Computed values

1. Pt2S3Se (space group P3m1): optB88-vdW formation energy per atom -0.49 eV atom⁻¹
2. CoMnAl$_2$ (space group P4/mmm, #123): DFT (PBE) magnetization M 0.54 μ_B/atom
3. silver(I) telluride (space group Cmce, #64): DFT (r2SCAN) transverse wave speed c$_T$ in a polycrystalline solid 1.241 km/s, Debye characteristic temperature from elastic data 145.4 K [observed: Ag2Te (α, monoclinic, P21/c): Debye temperature = 150 K (80 K)]
4. AgBGe (space group P6$_3$/mmc, #194): DFT (PBE) DOS within ~0.2 eV of E$_F$ 0.155 states/eV per atom
5. hcp nickel: DFT (PBEsol) unit cell dimension a 2.446 angstrom, c lattice constant 4.014 angstrom, calculated density 9.370 g/cm3, ⟨d$_{NN}$⟩ 2.446 angstrom, shortest center-to-vertex distance in the Ni coordination polyhedron 2.446 angstrom, longest Ni bond length in the first coordination shell 2.454 angstrom [observed: a = 2.5, c = 4.09 Å (α, hcp); Ni (cubic, Fm-3m): density = 8.9 g/cm³ (293 K)]
6. andalusite (Al$_2$SiO$_5$), -2.25% biaxial strain in the (001) plane, other dimensions held: MACE-MPA-0 (machine-learned potential) elastic strain energy 11.22 meV atom⁻¹, average in-plane stress (σ$_{xx}$ + σ$_{yy}$)/2 (tensile > 0) -7.642 GPa
7. high tridymite (silicon dioxide), -0.8% biaxial strain in the (10-10) plane: GLLB-SC electron effective mass m* 0.62 m_0 [observed: SiO2 (amorphous): electron mass = 0.5 m_e (film, tunnelling effective mass, thermally grown thin oxide, Fowler-Nordheim tunnelling)]
8. MnTlCs$_2$F$_6$ (space group Fm-3m, #225): revPBE (remark: doubtful: it includes the strain energy of another functional's geometry) formation energy per atom -2.40 eV atom⁻¹
9. Al$_2$CuTi$_3$ (space group P2/m, #10), +2% biaxial strain in the (001) plane: DFT (PBE) average volume per atom 16.0 Å³/atom
10. InNiPt$_2$ (space group C2/m, #12): DFT (PBE) calculated E$_g$ 0.00 eV
11. Sr2ScNbO6 (space group Amm2), +1.5% biaxial strain in the (010) plane: DFT (PBEsol) calculated direct band gap 1.813 eV
12. ordered Zr$_{0.5}$Ti$_{0.5}$Se$_2$ (space group P2/m, #10), -2.4% biaxial strain in the (100) plane: r2SCAN+D3(BJ) elastic strain energy 12.67 meV atom⁻¹, average in-plane stress (σ$_{xx}$ + σ$_{yy}$)/2 (tensile > 0) -3.491 GPa
13. SrAl2ZrO6 (space group P4/mmm), at 6 GPa: HSE06@PBE calculated E$_g$ 3.68 eV
14. RhRu$_5$ (space group P-3m1, #164), +1.2% biaxial strain in the (0001) plane: PET-OMat-S (machine-learned potential) elastic strain energy 7.092 meV atom⁻¹, average in-plane stress (σ$_{xx}$ + σ$_{yy}$)/2 (tensile > 0) 6.503 GPa
15. In2GaAs3 (space group P3m1): r2SCAN+D4 (remark: doubtful: the gap is so narrow that the bands may be crossed or inverted) calculated E$_g$ 0.09 eV
16. FeRb$_3$O$_3$ (space group C2/m, #12): PBE+U unit cell dimension a 7.494 angstrom, b 11.76 angstrom, c lattice constant 6.942 angstrom, cell angle beta (conventional cell) 103.3 °
17. Pd6AlBBi (space group P-6): DFT (r2SCAN) average volume per atom 15.0 Å³/atom
18. scandium orthotantalate (space group P-4m2, #115), at 2 GPa: DFT-LDA average volume per atom 10.1 Å³/atom
19. CdHgSe2 (space group P-4m2): DFT (PBE) bulk modulus B$_0$ 44 GPa
20. Hf$_2$SnBaO$_6$ (space group P4/mmm, #123): PW91 (remark: doubtful) harmonic average of the effective mass of holes over crystal directions 1.443 m_0
21. NbSiP (space group P4/nmm, #129), on the lattice of NbSiAs: DFT (PBEsol) bulk modulus B$_0$ 135 GPa
22. cubic perovskite potassium calcium trichloride: SevenNet-l3i5 (machine-learned potential) average volume per atom 31.6 Å³/atom
23. MnTe (space group P63/mmc): DFT (PBEsol) average volume per atom 21.5 Å³/atom [observed: volume = 24.89 Å³/atom (diffraction)]
24. MgSnO$_2$ (space group P2$_1$/m, #11): PBEsol0 calculated E$_g$ 3.25 eV
25. cubic strontium tin oxide (space group Pm-3m, #221): DFT (PBE) (remark: without LO-TO splitting) highest Γ-point phonon frequency 653 cm^-1
26. SiGeO4 (space group Cmmm): GW (G₀W₀@PBE) calculated E$_g$ 5.05 eV
27. Mo4Se3Te5 (space group Pm), at 2 GPa: rev-vdW-DF2 calculated E$_g$ 0.00 eV
28. L12 Rh$_3$Nb: MACE-MPA-0 (machine-learned potential) average volume per atom 15.0 Å³/atom [observed: volume = 14.34 Å³/atom (diffraction)]
29. ordered Ga$_{0.5}$In$_{0.5}$As$_{0.5}$Sb$_{0.5}$ (space group R3m, #160): PBE+D3 DOS within ~0.2 eV of E$_F$ 0.111 states/eV per atom
30. bismuth trisulfide, nanosheet, -1% biaxial strain in its plane: WC IP 6.61 eV
31. AlTi$_3$N (space group Pm-3m, #221): DFT (PBEsol) average volume per atom 13.6 Å³/atom
32. ordered PtS$_{0.75}$Se$_{1.25}$ (space group P3m1, #156): PBE+D3(BJ) average volume per atom 18.7 Å³/atom